First-principles data

According to GGA-PBEsol, the (11-20) surface plane of CoNiSi4 in R-3m (5.7 Å thick layer) has a surface energy of 1.8 J/m².
At the SevenNet-l3i5 (machine-learned potential) level, NbMoN2 in Imm2 shows an enthalpy of formation of -0.7 eV atom⁻¹.
According to r²SCAN, ZnCd3Se2STe in Pm has an enthalpy of formation of -0.7 eV atom⁻¹.
According to rev-vdW-DF2, Hf4NbC5 in I4/mmm has a DOS near E_F (about ±0.2 eV) of 0.205 states/eV per atom.
At the rVV10 level, GeBiSbTe4 in R3m shows an a-axis lattice constant of 4.391 angstrom and a unit-cell parameter c of 42.01 angstrom.
According to GGA-PBEsol, the (001) surface of MoAlB MAB phase in Cmcm (7.7 Å film) has a surface energy of 3.1 J/m².
At the PBE0@PBE level, the (11-20) surface of wurtzite CdTe in P63mc (6.9 Å film) shows a calculated VBM–CBM gap of 3.2 eV. Experiment gives CdTe (wurtzite, P63mc) a band gap of 1.53 eV (nanostructure, micro-photoluminescence).
At the GGA-PBEsol level, Al2Ge2O7 in C2/c shows an enthalpy of formation of -2.3 eV atom⁻¹.
At the LDA level, the (110) surface plane of ordered Hf0.5Zr0.5C in P4/mmm (9.2 Å thick layer) shows a work function of 4.3 eV.
At the GGA-PBEsol level, the (001) surface plane of α-cristobalite SiO2 (8.8 Å thick layer) shows an EA of 4.6 eV. As measured, SiO2 (amorphous) has an electron affinity of 0.9 eV (300 K, approximate).
According to PBE+D3(BJ), a 2D sheet of CdI2-type MgI2 in P-3m1 (3L) has an EA of 2.7 eV.
According to r²SCAN, the (100) surface plane of rutile GeO2 (13.3 Å thick layer) has a surface energy of 1.2 J/m².